Computed values

Within LDA, delafossite PdCoO2 (R-3m) (-1% uniaxial strain along [0001]) is found to have an electronic DOS in a window of about ±0.2 eV centered on the Fermi energy of 0.217 states/eV per atom and an average electron speed at the Fermi level of 4.083 10⁵ m/s.

Y$_8$InSb$_3$Te$_4$ (R-3m, #166) was studied in GGA-PBEsol, where its heat of formation equals -1.23 eV per atom.

Within HSE, Li$_4$SnSiS$_6$ (P1, #1) (+3% strain applied along the [100] axis) is found to have a maximum distance from S to its first-shell neighbors of 2.606 Å and a mean transverse strain ε$_{trans}$ of -0.856 %.

Within GGA-PBEsol, MgHg$_2$S$_3$ (Cm, #8) (Cm site ordering) is found to have a hole effective mass (harmonic mean over directions) of 0.181 m_0, a highest Γ-point phonon frequency of the simulation cell of 338.5 1/cm, a median ħω of optical transitions of 4.098 eV and a configurational energy (Cc ordering taken as zero) of 1.096 meV per atom.

Zr$_3$TiSe$_8$ (P-43m, #215) was studied in r2SCAN-L, where its atomic volume equals 23.5 Å³ per atom.

Within r²SCAN, CuInSn$_2$O$_6$ (R3, #146) (+1% strain applied along the [11-20] axis) is found to have a mean transverse strain ε$_{trans}$ of -0.357 %.

Within GGA-PBEsol, Ti2Al2C3 (C2/m) is found to have a heat of formation of -0.36 eV per atom.

Within rVV10, C$_{46}$H$_{26}$Br$_6$N$_8$O$_{12}$ (P-1, #2) (at a pressure of 1 GPa) is found to have a maximum distance from N to its first-shell neighbors of 1.354 Å and a change in cell volume of -5.817 %.

Within HSE, Cu2GeS3 (Imm2) (at 5 GPa) is found to have a calculated direct gap E$_g$,dir of 0.868 eV. Experimentally, Cu2GeS3 (Cc) at ambient pressure has a band gap of 1.59 eV (exciton photoluminescence).

Within MACE-MPA-0 (machine-learned potential), Ag$_2$CuAl$_4$ (R-3m, #166) is found to have a single-crystal elastic constant C11 of 92.25 GPa, a single-crystal elastic constant C12 of 88.35 GPa, a single-crystal elastic constant C13 of 58.05 GPa, a single-crystal elastic constant C33 of 108.8 GPa and a single-crystal elastic constant C44 of 2.13 GPa.

MnGe$_2$ (P4/mmm, #123) (ferromagnetic order) was studied in r²SCAN, where its electronic DOS in a window of about ±0.4 eV centered on the Fermi energy equals 0.419 states/eV per atom, its spin polarisation near the Fermi level equals -9.12 % and its largest on-site spin moment equals 3.213 Bohr magnetons.

Within HSE, AgMnS$_2$ (P6$_3$/mmc, #194) is found to have a total magnetic moment per atom of 0.50 μ_B/atom.

Sc$_3$In$_2$N$_5$ (Immm, #71) ((100) in-plane biaxial strain of +1.5%) was studied in r²SCAN, where its static k value equals 50.3.

Within HSE, Cr$_6$SnSi (P-3, #147) is found to have an electronic DOS in a window of about ±0.4 eV centered on the Fermi energy of 0.549 states/eV per atom.

TiIrGe (P-6m2, #187) was studied in LDA, where its polycrystalline longitudinal elastic wave velocity v$_l$ equals 5.302 km s⁻¹, its transverse elastic wave velocity in the polycrystal equals 2.673 km s⁻¹ and its θ$_D$ from elastic constants equals 365.8 K. Experiment gives TiIrGe (Pnma) a Debye temperature of 399 K (polycrystal, calorimetric, T^3 term of low-temperature specific heat).

Sn$_3$Te$_4$ (R-3m, #166) was studied in HSE12s, where its electronic DOS in a window of about ±0.2 eV centered on the Fermi energy equals 0.186 states/eV per atom.

Within HSE, Ba2Si3O8 (P21) (-0.75% biaxial strain in the (001) plane) is found to have a calculated direct gap E$_g$,dir of 6.312 eV.

Within GGA-PBEsol, Sc$_6$WO$_{12}$ (R-3, #148) (under biaxial strain of +2.4% in the (0001) plane, other dimensions fixed) (remark: doubtful) is found to have a conduction-band effective mass of 4.45 m_0.

Within vdW-DF, Hf$_4$Pd$_2$AgAu$_5$ (I4mm, #107) (I4mm configuration, 40% heteroatomic pairs) is found to have an electronic DOS in a window of about ±0.4 eV centered on the Fermi energy of 0.359 states/eV per atom.

In$_3$AlGa$_2$P$_3$Sb$_3$ (P31m, #157) (at the lattice parameters of In$_3$AlGa$_2$As$_3$Sb$_3$) was studied in GGA-PBEsol, where its incompressibility equals 45 GPa.

Within r²SCAN, Mo2TiCrN4 (Imma) (remark: doubtful) is found to have an electronic DOS in a window of about ±0.4 eV centered on the Fermi energy of 0.456 states/eV per atom, a spin polarisation near the Fermi level of 3.00 % and a largest on-site spin moment of 2.763 Bohr magnetons.

HNiOCl (Cm, #8) (spiral magnetic structure, 120° turn angle) was studied in GGA-PBEsol, where its largest on-site spin moment equals 1.460 Bohr magnetons and its magnetic energy difference E − E(FM start) equals -10.95 meV per Ni atom.

Within PET-OMat-S (machine-learned potential), CrRh$_5$ (P4/mmm, #123) (-2.4% strain applied along the [100] axis) is found to have a total energy per atom referenced to zero strain of 10.47 meV per atom and a uniaxial stress σ (positive in tension) of -10.56 GPa.

V$_5$Mo$_4$ (P-3m1, #164) was studied in HSE, where its calculated electronic band gap equals 0.00 eV.

Within rVV10, selenium (Se) (Cmme, #67) (at a pressure of 4.5 GPa) is found to have an electronic DOS in a window of about ±0.4 eV centered on the Fermi energy of 0.605 states/eV per atom.

Cs$_2$NbI$_6$ (Fm-3m, #225) ((110) in-plane biaxial strain of +2.4%) was studied in PBEsol+DMFT, where its maximum long-time d-shell magnetic moment in the paramagnetic phase equals 1.001 Bohr magnetons and its maximum equal-time d-shell moment equals 1.744 Bohr magnetons.

Fe2NiPtGe8 (Immm) was studied in HSE, where its electronic DOS in a window of about ±0.4 eV centered on the Fermi energy equals 0.156 states/eV per atom, its spin polarisation near the Fermi level equals 38.15 % and its largest on-site spin moment equals 1.562 Bohr magnetons.

LuIrAl (P-62m) (-2.4% biaxial strain in the (0001) plane) was studied in HSE12s+SOC, where its atomic volume equals 18.1 Å³ per atom.

Cd$_3$Be$_3$Se$_2$Te$_4$ (Cm, #8) was studied in GGA-PBEsol, where its atomic volume equals 25.7 Å³ per atom.

WNi$_7$ (Fm-3m, #225) (+2.4% strain applied along the [111] axis) was studied in LDA (remark: doubtful), where its largest on-site spin moment equals 0.000 Bohr magnetons.

Within GGA-PBEsol, EuHg (R-3m, #166) is found to have a crystal density of 9.359 g cm⁻³, a mean distance to the closest neighbouring atom of 3.194 Å, a length of lattice vector a of 4.109 Å, a c of 12.83 Å and a minimum nearest-neighbour distance for Hg of 3.194 Å.

Ge$_7$Si$_2$C (R3m, #160) (at a pressure of 12 GPa) was studied in PET-MAD-S 1.6 (machine-learned potential), where its atomic volume equals 17.8 Å³ per atom.